First-principles data

[r2SCAN+rVV10] Lu2Te3 (R-3m, no. 166): volume = 33 Å³/atom
[r2SCAN+U] SrNiTeO6 (P312): volume = 13 Å³/atom
[r2SCAN meta-GGA] KMo2F7 (P2/m): volume = 17 Å³/atom
[DFT (PBE)] SmTl (Cmcm): volume = 29 Å³/atom [measured: SmTl (Pm-3m): volume 28.09 Å³/atom (diffraction)]
[r2SCAN+rVV10] RbPt4Sb2 (Cmmm, no. 65): volume = 23 Å³/atom
[r2SCAN meta-GGA] RbVMo2O8 (P-3m1, no. 164): volume = 17 Å³/atom
[r2SCANh] Ca2YH7 (P-3m1, no. 164): volume = 12 Å³/atom
[DFT (PBE)] Sn (Cmcm): volume = 40 Å³/atom [measured: Sn (I41/amd): volume 27.06 Å³/atom (298 K, diffraction)]
[r2SCAN+U] Li4Ni2Cr3O9 (C2, no. 5): volume = 9 Å³/atom
[DFT (PBE)] Fe2SeI4 (C2, no. 5): volume = 44 Å³/atom
[r2SCAN+rVV10] TlAlSe2 (I4/mcm, no. 140): volume = 26 Å³/atom
[r2SCAN meta-GGA] Sc3Ni9In4 (Pm-3m, no. 221): volume = 14 Å³/atom
[r2SCAN meta-GGA] AgScS2 (P3m1): volume = 21 Å³/atom
[r2SCAN meta-GGA] Th2OsSi3 (Imm2, no. 44): volume = 21 Å³/atom
[DFT (PBE)] RbGaS2 (C2/c, no. 15): volume = 31 Å³/atom
[r2SCAN+rVV10] Hg4CdO5 (Ama2, no. 40): volume = 16 Å³/atom
[DFT (PBE)] Hf4Ta2O13 (P-1, no. 2): volume = 12 Å³/atom
[r2SCAN+rVV10] Y(OH)F2·H2O (Pbcm, no. 57): volume = 10 Å³/atom
[DFT-LDA] Sc2RuBe2 (P4/mbm, no. 127): volume = 14 Å³/atom
[DFT (PBE)] Sr2CoN2 (I4/mmm): volume = 18 Å³/atom
[r2SCAN meta-GGA] CuSiO2F2 (Cmcm, no. 63): volume = 12 Å³/atom
[r2SCANh] Sr2SeS (R-3m): volume = 29 Å³/atom
[DFT (PBE)] VOF (P21/c, no. 14): volume = 11 Å³/atom
[r2SCAN+rVV10] Zr2BSe2 (P-3m1, no. 164): volume = 21 Å³/atom